The (111) surface of NaAgTe [Pnma] was studied in r2SCAN+rVV10, where its surface energy σ equals 0.50 J/m2.

Ta3SiTe6 [Pnma, #62] was studied in r²SCAN, where its mass per unit volume equals 8.14 g cm⁻³, its energy above the convex hull of competing phases equals 0 meV/atom, its cohesive energy (E_coh) equals 4.66 eV atom⁻¹ and its DOS at EF equals 0.37 per eV per atom.

Within r²SCAN, La2Y3Ru2 [C2/c, #15] is found to have a bulk modulus B0 of 54 GPa.

Sc4C2As [Cmcm, #63] was studied in r²SCAN, where its average volume per atom equals 16.1 Å^3/atom.

Within r2SCAN+U+rVV10, NiGeO3 [R-3] is found to have a G of 108 GPa and a Young modulus of 278 GPa.

Ag2MgSiS4 [I-42m, #121] was studied in r2SCAN+U, scaled to measurement, where its Mn²⁺ luminescence energy from r2SCAN+U equals 2.06 eV.

Within RPBE, the (110) surface of Co2TiGe [Fm-3m] is found to have an adsorption energy of intact NH3 (RPBE) of -0.85 eV.

Within r2SCAN+rVV10, MnSI [Pmmn] is found to have a largest atomic magnetic moment of 3.85 μB, a saturation magnetisation μ_0M_s of 0.59 T, a spin polarization ratio at the Fermi energy (absolute value) of 100 % and a min(E_non-FM) − EFM of 12 meV per magnetic atom.

Within r2SCAN+rVV10, the (110) surface of Sr2CaTi3O9 [P4/mmm] (atoms: as cut, against: GaAs) is found to have a semilocal ionisation potential IP = E_vac − EV of 8.11 eV and a χ (semilocal DFT) of 5.83 eV.

La5SbTe4(1 1 0) surface [I4/mmm, #139] was studied in r2SCAN+rVV10, where its surface energy σ equals 0.61 J/m2.

Ga2GeS [I-42d] (start: r²SCAN) was studied in G0W0 from r2SCAN, where its smallest direct quasiparticle gap from G0W0 on top of r2SCAN equals 1.67 eV and its direct QP gap minus fundamental QP gap (G_0W_0 from r2SCAN) equals 0.00 eV.

InAsSe3 [Cmc2_1, #36] was studied in r2SCAN+rVV10, where its formation energy equals -0.40 eV atom⁻¹.

FeRh2Cd [P4/mmm, #123] was studied in r²SCAN, where its formation energy equals -0.23 eV atom⁻¹.

A neutral O-site vacancy (V_O) in MnZr(BO3)2 [R-3, #148] was studied in r2SCAN+U, where its change in net magnetic moment per vacancy equals 0.00 μB.

Within HSE06, Bi2TeO6 [Cmce] is found to have a computed smallest direct gap of 2.94 eV and a computed band gap with SOC of 2.89 eV.

Within r2SCAN+rVV10, HgInAlSe4 [I-4, #82] is found to have an average volume per atom of 27.3 Å^3/atom.

Within a hybrid's calculation of manganese's light (HSE06 ΔSCF on r2SCAN+U's structure, scaled to measurement), Ca2Sn3O8 [R-3m, #166] is found to have an Eem(Mn²⁺) of 2.018 eV.

CdAl4Sb4S [Imm2, #44] was studied in r²SCAN, where its average volume per atom equals 28.4 Å^3/atom.

Within HSE06, Ruddlesden-Popper Ba2ZrO4 [I4/mmm, #139] is found to have a computed bandgap of 4.60 eV.

Within r²SCAN, Ti2VRh5 [Pbam] is found to have a transport spin polarization (negative if minority spins dominate) of 0.00 %, a smallest principal value of the plasma frequency tensor of 2.76 eV, a highest Drude plasma frequency along any direction of 3.17 eV, a ρλ product of 18.5 10⁻¹⁶ Ω m², a best-axis ρλ product of 16.2 10⁻¹⁶ Ω m² and a worst-axis ρλ product of 20.9 10⁻¹⁶ Ω m².

Within r2SCANh, Ga24HfSi5O48 [P2/m, #10] is found to have a computed bandgap of 4.36 eV.

Within r²SCAN, Sr7Zr(BO3)6 [R-3, #148] is found to have a mass per unit volume of 4.11 g cm⁻³, an energy above the convex hull of competing phases of -1 meV/atom and a cohesive energy (E_coh) of 6.45 eV atom⁻¹.

Within r²SCAN, Cs2GeTe3O12 [R-3m, #166] is found to have a mass per unit volume of 5.95 g cm⁻³, an energy above the convex hull of competing phases of -68 meV/atom and a cohesive energy (E_coh) of 3.99 eV atom⁻¹.

Within r²SCAN, Zr8C5(0001) surface [R-3m, #166] is found to have a surface energy σ of 2.12 J/m2.

The F interstitial (F_i) in PtB [R-3m, #166] was studied in r²SCAN (remark: with the framework broken), where its interstitial fluorine binding energy equals 0.39 eV.

Within r2SCAN+rVV10, InSe [P-3m1, #164] is found to have a computed bandgap of 0.64 eV. When InSe (phase not stated) is measured, the band gap is 1.25 eV.

Within r²SCAN, NiPdSi2 [Pmc2_1, #26] is found to have a mass per unit volume of 6.90 g cm⁻³, an energy above the convex hull of competing phases of 29 meV/atom, a cohesive energy (E_coh) of 5.00 eV atom⁻¹ and a DOS at EF of 0.25 per eV per atom.

Within G0W0 with spin-orbit coupling, rhombohedral perovskite CsGeI3 is found to have a computed bandgap of 1.32 eV. In experiments on it, the band gap is 1.6 eV.

Within r²SCAN, the (2-1-13) surface of Ni4Al3Si [R3] (no spin) is found to have a surface energy σ of 1.99 J/m2.

Within r2SCANh, Pb16Ti15WO48 [Fm-3m, #225] is found to have a formation energy of -2.47 eV atom⁻¹.

Within r²SCAN, TiNb2(3 1 -1) surface [C2/m, #12] is found to have a vacuum work function of 4.59 eV.

Within HSE06, a neutral Se vacancy in Mg3ZnSe4 [P-43m] (Se-rich) is found to have a ΔEf of 4.26 eV.